DFT results

[HSE03] Mn2CoSn (F-43m), -1.2% uniaxial strain along [111]: volume = 15.2 Å³/atom
[PET-OMAD-S (machine-learned potential)] Sc-Rh-Cu-Zn compound ScRhCuZn (#216): energy of formation = -0.49 eV/atom
[PBEsol] Zn2CdS2Se (Cmc21): energy of formation = -0.72 eV/atom
[SCAN+rVV10] Mn-Fe-Au-Al compound MnFeAuAl₃ (#139) (remark: doubtful): volume = 13.6 Å³/atom
[HSE06] La₃As₂O (#71): density of states within about 0.2 eV of the Fermi level = 0.255 states/eV per atom, shear modulus (Hill average) = 40.90 GPa, Young's modulus (Hill average) = 104.8 GPa, Poisson's ratio (Hill average) = 0.281, longitudinal speed of sound in a polycrystal = 4.578 km/s, transverse speed of sound in a polycrystal = 2.526 km/s
[PBEsol+D3] MgCdSSe (#156), -1.5% biaxial strain in the (0001) plane, other dimensions held: energy relative to the unstrained cell = 4.785 meV/atom, mean in-plane stress, positive in tension = -2.140 GPa
[HSE06] Y-Cu-Al-Sn compound Y₃CuAl₃Sn₂ (#189): calculated band gap = 0.00 eV
[PET-OMat-S (machine-learned potential)] Mo-Pd compound MoPd₃ (#194): bulk modulus = 212 GPa
[EV93] MgLa2SiO6 (R-3): calculated band gap = 4.15 eV
[r2SCAN] Sr₂H₃Br (#164): mean electronic relative permittivity = 3.887, long-wavelength refractive index (mean over directions) = 1.972, birefringence (extraordinary less ordinary index) = -0.073
[SevenNet-0 (machine-learned potential)] Mn2CoSn3 (Cmmm): shear modulus (Hill average) = 34.68 GPa, Young's modulus (Hill average) = 92.11 GPa, Poisson's ratio (Hill average) = 0.328, longitudinal speed of sound in a polycrystal = 4.164 km/s, transverse speed of sound in a polycrystal = 2.108 km/s, elastic Debye temperature = 265.5 K
[r2SCAN] scandium tantalum oxide (ScTaO₄) (#15): energy of formation = -3.43 eV/atom
[r2SCAN+D3(BJ)] InAlSe₂Te (#8), +1.6% biaxial strain in the (001) plane: longest distance from Te to its first shell of neighbours = 2.858 Å, strain normal to the (001) plane = -0.989 %
[PBEsol+DMFT] AgMn2InTe4 (I-42m), +1.5% biaxial strain in the (001) plane, other dimensions held: largest lasting moment of a d shell in the paramagnet = 4.830 μB, largest instantaneous moment of a d shell = 4.848 μB
[OFR2] Ba₂CrSbSO₅ (#107): energy of formation = -2.00 eV/atom
[rVV10] 1T-PtS₂, -1.5% biaxial strain in the (10-10) plane (remark: without LO-TO splitting): top optical phonon = 323 cm-1; vs expt.: PtS2 (P-3m1): highest zone-centre phonon = 343 cm⁻¹ (film, Raman)